DFT results

Within B3PW91, Al<sub>4</sub>P<sub>3</sub>Sb (Amm2) is found to have a computed E<sub>g</sub> of 1.45 eV.
Ti<sub>4</sub>ZrS<sub>5</sub>Se<sub>5</sub> (P3m1) was studied in MS-PBEl (remark: doubtful: it includes the strain energy of another functional's geometry), where its formation enthalpy equals -1.24 eV atom⁻¹.
Within mBEEF, ScAlN<sub>2</sub> (I4<sub>1</sub>/amd) (-4.5% equibiaxial strain in (110)) is found to have a computed lowest direct band-gap energy E<sub>dir</sub> of 1.086 eV.
GaSe (P6<sub>3</sub>/mmc) (cell parameters taken from GaS) was studied in HSE06+D3(BJ), where its computed E<sub>g</sub> equals 1.49 eV. When unstrained GaSe (P63/mmc) is measured, the band gap is 2.0 eV.
Within r²SCAN, NaLiAg<sub>2</sub>HfS<sub>4</sub> (P-42m) (+2% biaxial strain parallel to (001), zero out-of-plane strain) is found to have an E(ε) − E(0) of 4.771 meV/atom and an average in-plane stress (σ<sub>xx</sub> + σ<sub>yy</sub>)/2 (tensile > 0) of 1.466 GPa.
MgZnSe<sub>2</sub> (P3m1) was studied in HSE06, where its computed lowest direct band-gap energy E<sub>dir</sub> equals 2.753 eV.
Within BEEF-vdW, MnIr2 (Cmmm) (+3.6% uniaxial strain along [010], other dimensions held) is found to have an electronic density of states near the Fermi level (within about 0.2 eV) of 1.045 states/eV per atom, a spin polarisation near the Fermi level of 55.10 %, a highest spin magnetic moment among all atomic sites of 3.047 Bohr magnetons, an E(ε) − E(0) of 19.63 meV/atom and a uniaxial stress (tension positive) of 12.10 GPa.
Within r²SCAN, In<sub>3</sub>Sb<sub>2</sub> (P-3m1) is found to have a min. optical phonon freq. at Γ (imag. as negative) of 50.83 cm-1.
Within r²SCAN, PdAuCuZn (Pmmm) is found to have an electronic density of states near the Fermi level (within about 0.2 eV) of 0.190 states/eV per atom, an avg. Fermi velocity v<sub>F</sub> of 7.352 10⁵ m/s, a ħω_p (directional average) of 6.063 eV and a direction-averaged resistivity scaling figure of merit (ρ<sub>0λ</sub>) of 14.42 10⁻¹⁶ Ω m².
Within r2SCAN+D3(BJ), HfPt<sub>2</sub>SSe<sub>5</sub> (P3m1) is found to have a volume of 22.2 Å^3/atom.
Within PBEsol+D3(BJ), Zn<sub>2</sub>SnO<sub>4</sub> (Cmmm) (remark: doubtful: it includes the strain energy of another functional's geometry) is found to have a formation enthalpy of -1.58 eV atom⁻¹.
TiVMo<sub>2</sub>O<sub>6</sub> (R3) (+1.2% equibiaxial strain in (0001)) was studied in r2SCAN+D3(BJ)-ATM (remark: doubtful), where its electronic density of states near the Fermi level (within about 0.2 eV) equals 0.182 states/eV per atom, its spin polarisation near the Fermi level equals -89.62 %, its highest spin magnetic moment among all atomic sites equals 1.731 Bohr magnetons, its E(ε) − E(0) equals 1.522 meV/atom and its average in-plane stress (σ<sub>xx</sub> + σ<sub>yy</sub>)/2 (tensile > 0) equals 2.127 GPa.
SnAs (P6<sub>3</sub>/mmc) was studied in LAK, where its electronic density of states near the Fermi level (within about 0.2 eV) equals 0.201 states/eV per atom and its avg. Fermi velocity v<sub>F</sub> equals 7.153 10⁵ m/s.
Within HSE06, ZnIn<sub>2</sub>SiN<sub>4</sub> (I-42m) (cell parameters taken from ZnIn<sub>2</sub>GeN<sub>4</sub>) is found to have a computed E<sub>g</sub> of 1.89 eV.
Ca<sub>2</sub>MgPAs (Cmc2<sub>1</sub>) (+2.4% equibiaxial strain in (010)) was studied in PBEsol (remark: without LO-TO splitting), where its ω<sub>max</sub>(Γ) equals 335 cm-1.
InBPAs (Pmm2) was studied in r2SCAN+D4, where its volume equals 18.9 Å^3/atom.